MACE-MPA-0 (machine-learned potential) gives NiAg5 in Cmmm (remark: without LO-TO splitting) a highest-frequency Γ mode without LO–TO splitting of 162 1/cm.

PBEsol gives Mg2TeSe in P-4m2 a Voigt–Reuss–Hill shear modulus of 13.07 GPa, a VRH-averaged elastic modulus E of 35.50 GPa, a maximum zone-centre phonon frequency ω_max of the modelled cell of 300.8 1/cm, an enthalpy of mixing ΔH_mix from the F-43m end members MgTe and MgSe of 17.82 meV/atom, a ν_VRH of 0.358 and an isotropic aggregate VP of 4.061 km s⁻¹.

rVV10 gives Mg2BrI3 in Pm (uniaxial strain ∥ [010]: -1.5%) a softest optical mode frequency at q = 0 (negative if unstable) of 62.34 1/cm.

r2SCAN+rVV10 gives Ga4Ge4Te3S in Pm a theoretical energy band gap of 0.67 eV.

rMGGAC predicts that RhPt5 in Cmmm (-3% equibiaxial strain in (010)) has a DOS near EF (about ±0.2 eV) of 1.662 states/eV per atom.

revTPSS predicts that AsB3O6 in C2 (remark: doubtful: it includes the strain energy of another functional's geometry) has a formation enthalpy of -2.04 eV per atom.

HSE06 predicts that Ba2Ag2SeTeH2 in P4mm has a theoretical minimum direct band gap of 2.361 eV.

DD-PBE0 predicts that N in P63/mmc (+4.5% [11-20] uniaxial strain, lateral dimensions fixed) has a theoretical minimum direct band gap of 14.75 eV. In the lab, N2 (Pa-3) shows an optical gap of 8.5 eV (film, 6 K, VUV absorption).